DFT results

Compound	Space group	System	Theory	Remark	Transverse speed of sound in a polycrystal [km/s]	Elastic Debye temperature [K]	experiment
PdGe	Cmcm	on the lattice of PdSb	DFT-r2SCAN	-	1.675	202.5	unstrained PdGe (orthorhombic MnP-type, Pnma): Debye temperature 299 K (ceramic, calorimetric, low-temperature specific heat fit below 6 K)
Ag₂Li₂TiS₄	#8	-	PET-OMat-S (machine-learned potential)	-	2.062	246.4	-
BeFe₂Si	#123	-	DFT-PBEsol	-	4.527	707.8	-
Ti₃Si	#223	-	DFT-PBEsol	doubtful	3.680	495.5	-
Hf₃TiRh₄Si₄	#8	-	PET-OMAD-S (machine-learned potential)	-	2.901	390.1	-
Ge₂TiSiO₈	#47	-	DFT-PBEsol	-	5.157	810.5	-
PdTe	F-43m	-	optB88-vdW	-	0.465	51.83	PdTe (NiAs-type hexagonal, P63/mmc): Debye temperature 213 K (single crystal, calorimetric, low-temperature specific heat)
FeV₂InN	#123	on the lattice of FeCo2InN	DFT-PBEsol	-	3.894	584.0	-
BaZn₂Si	#59	-	DFT-PBEsol	-	2.317	275.8	-
MgCdTe₂	#38	-	DFT-PBEsol	-	1.375	141.7	-
FeIr₄Cd₃	#123	-	DFT-PBEsol	-	1.916	258.5	-
MgCu2In2S5	Cc	-	PET-OMat-S (machine-learned potential)	-	2.405	286.6	-
Ir₂HgGa	#221	-	PET-OMAD-S (machine-learned potential)	-	1.797	243.4	-
Pd₂AuTe₆	#163	-	SevenNet-l3i5 (machine-learned potential)	-	1.405	158.9	-
CuCNTe	#186	-	DFT-PBEsol	-	1.899	224.1	-
FeCo₂Pt₅	#74	-	PET-OMat-S (machine-learned potential)	-	2.347	319.8	-
CoRh₄	#87	-	DFT-r2SCAN	-	3.132	439.3	-
BAl3P3As	P3m1	-	PBEsol+D3(BJ)	-	3.961	498.4	-
CsGaSe₂	#15	-	SOGGA	-	1.255	130.1	-
W₂FePt₉	#123	-	DFT-r2SCAN	-	2.133	288.6	-
BeCdHgS3	Cm	-	DFT-r2SCAN	-	2.156	259.8	-
IrPTe	#14	-	DFT-PBEsol	-	3.013	373.6	-
RbCrVCl₆	#162	-	PET-OMat-S (machine-learned potential)	-	1.750	189.9	-
Cd₂HgS₂Te	#8	-	DFT-r2SCAN	-	1.604	175.9	-